Simulation summary

* hexagonal LaYGe4 (P6/mmm), 2 + 2 superlattice: r²SCAN density of states within about 0.4 eV of the Fermi level 0.496 states/eV per atom
* orthorhombic Hf2WMoSi4 (Pmm2): PBE density of states within about 0.4 eV of the Fermi level 0.461 states/eV per atom
* Ti4Al2BiSb (Pmm2), 2 + 2 superlattice: SCAN density of states within about 0.4 eV of the Fermi level 0.708 states/eV per atom
* monoclinic Co2NiCu (P2/m): PBEsol density of states within about 0.4 eV of the Fermi level 1.201 states/eV per atom, spin polarisation near the Fermi level -65.67 %, largest spin moment on one atom 1.605 μB
* Ni2SeS (R3m), 1 + 1 superlattice: WC density of states within about 0.4 eV of the Fermi level 0.560 states/eV per atom
* cubic W (Im-3m): r²SCAN density of states within about 0.4 eV of the Fermi level 0.418 states/eV per atom, Drude plasma energy (mean over directions) 7.697 eV, resistivity times mean free path, ρλ (mean over directions) 8.584 10⁻¹⁶ Ω m² [lab value: plasma energy 6.4 eV; W (Im-3m): product of resistivity and mean free path 10.1 10⁻¹⁶ Ω m² (film, by Fuchs' model, Fuchs-Sondheimer fit of resistivity against thickness)]
* hexagonal Ta4NbVN6 (P-6), 1 + 1 superlattice: PBE density of states within about 0.4 eV of the Fermi level 0.159 states/eV per atom
* hexagonal BaP2 (P6/mmm): PBE density of states within about 0.4 eV of the Fermi level 0.449 states/eV per atom
* monoclinic HfZr2MoC4 (Cm): SCAN density of states within about 0.4 eV of the Fermi level 0.282 states/eV per atom
* tetragonal Cu2AgIn (P4/mmm): PBEsol density of states within about 0.4 eV of the Fermi level 0.268 states/eV per atom
* EuGe2 (P6/mmm): r²SCAN (remark: doubtful) density of states within about 0.4 eV of the Fermi level 0.854 states/eV per atom, spin polarisation near the Fermi level 58.79 %
* Pb2CSn (P3m1): PBE density of states within about 0.4 eV of the Fermi level 0.477 states/eV per atom